Simulation summary

Calculations on RbBiS2 (space group R-3m) with PBE yield a theoretical energy gap of 1.34 eV. Experiment gives it a band gap of 1.36 eV (300 K, thermal gap). With r2SCAN+rVV10, we obtain for CsVF6 (cesium hexafluorovanadate(V)) (space group P63mc) a theoretical energy gap of 3.75 eV.